Simulation summary

compound, space group, system, functional, remark, result, lab value
Sr3Al2As4, C2/m, -, PET-OMAD-S (machine-learned potential), without LO-TO splitting, ω_max(Γ) 369 cm^-1, -
Ti2PtAuIn2, P-6m2, -, vdW-DF, -, density of states within about 0.2 eV of the Fermi energy 0.926 states/eV per atom, -
strontium zincate, R-3m, 6 GPa, WC, -, calculated electronic band gap 2.5 eV, "SrZnO2 (Pnma): band gap 3.95 eV (nanostructure, optical absorption edge)"
Ga2PN, P4/mmm, biaxially strained by -2.4% in the (001) plane, r2SCAN, without LO-TO splitting, ω_max(Γ) 393 cm^-1, -
Ba2SbH, P4/nmm, -, PET-MAD-S 1.6 (machine-learned potential), -, cell volume per atom 32 Å3/atom, -
InBr, Cmcm, -, r2SCAN, -, cell volume per atom 33 Å3/atom, volume 32.67 Å³/atom (diffraction)
KPd2H, Fd-3m, -, PBEsol, doubtful, static relative permittivity 21, -
Mg2CdHg4Se7, R3m, -, PET-OMat-S+D3(BJ) (machine-learned potential), without LO-TO splitting, ω_max(Γ) 295 cm^-1, -
plumbic oxide, Pnma, -, HSE06, -, cell volume per atom 13 Å3/atom, PbO2 (P42/mnm): volume 13.88 Å³/atom (diffraction)
Zn4S3Se, Pmn2_1, -, LDA, doubtful: it includes the strain energy of another functional's geometry, formation energy -0.9 eV atom⁻¹, -
KLu2FeO6, R-3, -, PBEsol, -, Debye temperature (elastic) 365.2 K, -
tungsten dioxydichloride, Cmcm, -, HSEsol, -, calculated electronic band gap 3.5 eV, WO2Cl2 (Cc): band gap 2.8 eV (UV-vis diffuse reflectance)
cesium hexabromohafnate, R-3m, -, GAM, -, cell volume per atom 39 Å3/atom, -
Ta2PtPd, Cmmm, +1.5% biaxial strain in the (001) plane, optB88-vdW, -, minimum optical phonon frequency ω_min at the Γ point (imaginary modes negative) 58.33 cm^-1, -
Na2CdSnTe4, I-4, -, HSE06, -, calculated electronic band gap 2.0 eV, -
Sn3WS2Se3, P3m1, -, v2-sregTM, -, calculated electronic band gap 0.0 eV, -
AgIr7, P4/mmm, -, r2SCAN, without LO-TO splitting, ω_max(Γ) 203 cm^-1, -
Rb2SeBr4, I4/mmm, biaxially strained by -1% in the (110) plane, rSCAN, -, strain energy per atom 0.575 meV atom⁻¹; direction-averaged in-plane stress σip (positive for tension) -0.201 GPa, -
Ta3NbAs4, C2, -, PBEsol, -, cell volume per atom 17 Å3/atom, -
TiIrP, F-43m, -, PBEsol, -, static relative permittivity 25, -
TiSiSb, P4/nmm, -, PBEsol, -, ρ(300 K) 21 μΩ·cm, -
MoGeSi, C2/m, -, HSE06, -, calculated electronic band gap 0.0 eV, -
RuIr, P-6m2, -, r2SCAN, -, cell volume per atom 14 Å3/atom, -
Mg2Cu3Sb, R-3m, -, HSE06, -, minimum optical phonon frequency ω_min at the Γ point (imaginary modes negative) 53.70 cm^-1, -
Cd5S4Se, R3m, -, r2SCAN, -, calculated electronic band gap 1.2 eV, -
Co4P4SeS3, R3, -1.2% biaxial strain in the (10-10) plane, r2SCAN, -, cell volume per atom 13 Å3/atom, -
ScIr2Ga, Fm-3m, biaxially strained by -2% in the (110) plane, HSE06, without LO-TO splitting, ω_max(Γ) 322 cm^-1, -
TaW5, Cmmm, -, EAM (force field), -, G_Hill 139.9 GPa; Hill Young's modulus EH 361.3 GPa; Poisson's ratio (Hill) 0.291; longitudinal sound speed in the polycrystalline material 5.015 km s⁻¹; shear sound speed (polycrystalline) 2.722 km s⁻¹; Debye temperature (elastic) 357.9 K, -
GaGeSb2, R-3m, -, LDA, -, cell volume per atom 23 Å3/atom, -
Be2Zn2TeSe3, Pm, -1% biaxial strain in the (100) plane, HSE06, -, calculated electronic band gap 2.3 eV, -
Ba2Ni2In, R-3m, 4 GPa, r2SCAN, -, density of states within about 0.2 eV of the Fermi energy 1.069 states/eV per atom, -
Cu2InGaSe4, I-4, -, PET-MAD-S 1.6 (machine-learned potential), -, formation energy -0.5 eV atom⁻¹, -